[r²SCAN] PbFeTaO5 (C2/c): max. atomic spin moment m_s = 4.010 μ_B
[r²SCAN] orthorhombic CrCa2PO6 (Cmc21): max. atomic spin moment m_s = 2.790 μ_B
[GGA-PBEsol] rhombohedral TiRuFe2O6 (titanium ruthenium iron oxide) (R3): max. atomic spin moment m_s = 3.614 μ_B
[r²SCAN] Cs3MgCo2F9 (P63/mmc): max. atomic spin moment m_s = 2.740 μ_B
[PBE+U] orthorhombic Na3Li2NiO4 (sodium lithium nickel oxide) (Pmn21): max. atomic spin moment m_s = 2.020 μ_B
[DFT-LDA] orthorhombic ZnMn2O4 (zinc manganese oxide) (Imma), -0.5% (001) biaxial strain: max. atomic spin moment m_s = 4.470 μ_B
[GGA-PBE] orthorhombic Cr3FeCo3B7 (chromium iron cobalt boride) (Cmcm): max. atomic spin moment m_s = 1.670 μ_B
[HSEsol] VPtTe4 (P2/m): max. atomic spin moment m_s = 1.946 μ_B
[r²SCAN] cubic HgMn5O8 (mercury manganese oxide) (F-43m): max. atomic spin moment m_s = 4.480 μ_B
[PBE+U] orthorhombic AgV5O8 (silver vanadium oxide) (Pmna): max. atomic spin moment m_s = 1.950 μ_B
[GGA-PBE] cubic ReK2Br6 (Fm-3m), +1% (111) biaxial strain (remark: not the ground state): max. atomic spin moment m_s = 1.938 μ_B, E_strain = 0.403 meV atom⁻¹, average in-plane stress (σ_xx + σ_yy)/2 (tensile > 0) = 0.190 GPa
[SCAN] Na2CuF4 (P21/c), +3% uniaxial strain along [010], other dimensions held: max. atomic spin moment m_s = 0.775 μ_B
[r²SCAN] rhombohedral CrAl3O6 (chromium aluminum oxide) (R3): max. atomic spin moment m_s = 2.880 μ_B
[PBE+U] K2VTa6O18 (C2/m): max. atomic spin moment m_s = 0.980 μ_B
[r²SCAN] orthorhombic VRb2OF5 (Cmcm): max. atomic spin moment m_s = 0.000 μ_B
[r2SCAN+rVV10] hexagonal CsCoCl3 (cesium cobalt chloride) (P63/mmc), magnetic ordering: ferromagnetic: max. atomic spin moment m_s = 2.616 μ_B; vs expt.: CsCoCl3 (P63/mmc): ordered moment = 3.11 μB (single crystal, for Co, neutron diffraction)
[PBE+U] tetragonal Ba2ReCrO6 (barium rhenium chromium oxide) (I4/mmm): max. atomic spin moment m_s = 2.760 μ_B
[r²SCAN] CeAgSb2 (P4/nmm): max. atomic spin moment m_s = 0.783 μ_B; vs expt.: ordered moment = 0.33 μB (tetragonal ZrCuSi2 type, for Ce, neutron powder diffraction)
[r²SCAN] Cs2Li2CrO4 (P-1): max. atomic spin moment m_s = 1.850 μ_B
[r²SCAN] CoCl2 (cobalt chloride), nanosheet, biaxial strain ε_∥ = +2.4%: max. atomic spin moment m_s = 2.620 μ_B, E_strain = 7.552 meV atom⁻¹, mean in-plane 2D stress (positive = tensile) = 1.325 N/m
[DFT-LDA] orthorhombic Rb2MnSe2 (rubidium manganese selenide) (Ibam), sheared by +1.8% between the [010] and [100] axes: max. atomic spin moment m_s = 4.624 μ_B
[PBE+U] NaCoGeO4 (P6222): max. atomic spin moment m_s = 3.060 μ_B
[GGA-PBEsol] tetragonal intermetallic AuNi2 (I4/mmm), ferromagnetic (100) planes stacked antiferromagnetically: max. atomic spin moment m_s = 0.000 μ_B, total energy relative to the FM-initialised calculation = 18.77 meV per Ni atom
[GGA-PBE] Lu2Co17B3 (R-3m): max. atomic spin moment m_s = 1.680 μ_B
[HSE] Rb2DyCuCl6 (Fm-3m): max. atomic spin moment m_s = 4.905 μ_B
[GGA-PBEsol] orthorhombic VTaO4 (vanadium tantalum oxide) (Cmc21): max. atomic spin moment m_s = 1.872 μ_B
[GGA-PBEsol] NiWO4 (P2/c): max. atomic spin moment m_s = 1.541 μ_B; vs expt.: ordered moment = 2.25 μB (for Ni, by neutron diffraction, on a single crystal)
[r²SCAN] A-type Eu2O3 (P-3m1): max. atomic spin moment m_s = 5.902 μ_B
[PBE+U] tetragonal AgCoRhF6 (silver cobalt rhodium fluoride) (P42nm): max. atomic spin moment m_s = 2.790 μ_B
[GGA-PBEsol] Mn2ZrTiO6 (R3), +2.4% biaxial strain in the (0001) plane (remark: not the ground state): max. atomic spin moment m_s = 4.000 μ_B, average in-plane stress (σ_xx + σ_yy)/2 (tensile > 0) = 6.947 GPa
[PBE+D3(BJ)] rhombohedral MnBi2Te4 (manganese bismuth telluride) (R-3m), under uniaxial strain of +4.5% in the [11-20] direction (remark: not the ground state): max. atomic spin moment m_s = 4.255 μ_B, E_strain = 8.856 meV atom⁻¹, uniaxial stress (tension positive) = 2.036 GPa; vs expt.: unstrained MnBi2Te4 (R-3m): ordered moment = 4.04 μB (for Mn, 10 K, neutron powder diffraction)
[LDA (VWN)] orthorhombic CrSBr (Pmmn), magnetic ordering: ferromagnetic: max. atomic spin moment m_s = 2.737 μ_B; vs expt.: CrSBr (orthorhombic FeOCl-type, Pmmn): ordered moment = 3.09 μB (for Cr, 1.8 K, neutron powder diffraction)